{"compound": "TiSn3S6Se2", "space_group": "Cm", "system": "-1.2% biaxial strain in the (001) plane", "method": "PBEsol", "mean atomic volume [Å³ per atom]": 22.7}
{"compound": "Si2CGe", "space_group": "R3m", "system": "+1.5% biaxial strain in the (0001) plane", "method": "PET-OMat-S (machine-learned potential)", "mean atomic volume [Å³ per atom]": 16.4}
{"compound": "monoclinic HfPtS4 (hafnium platinum sulfide)", "space_group": "P2/m", "method": "PET-MAD-S 1.6+D3(BJ) (machine-learned potential)", "mean atomic volume [Å³ per atom]": 20.5}
{"compound": "orthorhombic KBSi2O6", "space_group": "P2_12_12_1", "method": "PET-OMat-S+D3(BJ) (machine-learned potential)", "mean atomic volume [Å³ per atom]": 12.3, "measured": "volume = 12.23 Å³/atom (diffraction)"}
{"compound": "Ba3ZnV2O9", "space_group": "P-3m1", "method": "PBE+U", "mean atomic volume [Å³ per atom]": 13.0}
{"compound": "rhombohedral GeBiSbS4", "space_group": "R3m", "method": "rev-vdW-DF2", "mean atomic volume [Å³ per atom]": 23.9}
{"compound": "pyrite-type HInO2", "system": "started as Pa-3", "method": "SevenNet-l3i5 (machine-learned potential)", "mean atomic volume [Å³ per atom]": 9.8, "measured": "HInO2 (Pmn21): volume = 9.80 Å³/atom (diffraction)"}
{"compound": "C", "space_group": "Fd-3m", "system": "-1% biaxial strain in the (001) plane", "method": "r2SCAN", "mean atomic volume [Å³ per atom]": 5.5, "measured": "unstrained C (Fd-3m): volume = 5.67 Å³/atom (313 K, diffraction)"}
{"compound": "Sc2BiFeO6", "space_group": "R3", "system": "+4.5% biaxial strain in the (11-20) plane", "method": "PBEsol", "mean atomic volume [Å³ per atom]": 12.7}
{"compound": "tetragonal AgLaNb2O7 (silver lanthanum niobium oxide)", "space_group": "I-4m2", "system": "at 7.5 GPa", "method": "PBEsol", "mean atomic volume [Å³ per atom]": 13.6, "measured": "AgLaNb2O7 (I41/acd) at ambient pressure: volume = 14.63 Å³/atom (diffraction)"}
{"compound": "TaTiSi4", "space_group": "Amm2", "method": "LDA", "mean atomic volume [Å³ per atom]": 14.0}
{"compound": "Ti2CSi", "space_group": "Pmmn", "method": "PBE", "mean atomic volume [Å³ per atom]": 13.3}
{"compound": "SmLa", "space_group": "P4/mmm", "method": "SevenNet-0 (machine-learned potential)", "mean atomic volume [Å³ per atom]": 35.6}
{"compound": "hexagonal Ta-Mo-Co compound TaMoCo6", "space_group": "P-6m2", "system": "-0.75% biaxial strain in the (0001) plane", "method": "r2SCAN", "mean atomic volume [Å³ per atom]": 11.3}
{"compound": "orthorhombic Co-Pd compound CoPd", "space_group": "Cmmm", "method": "EAM (force field)", "mean atomic volume [Å³ per atom]": 13.2}
{"compound": "orthorhombic copper germanium selenide", "method": "SevenNet-l3i5 (machine-learned potential)", "mean atomic volume [Å³ per atom]": 22.3, "measured": "Cu2GeSe3 (Cc): volume = 21.48 Å³/atom (293 K, diffraction)"}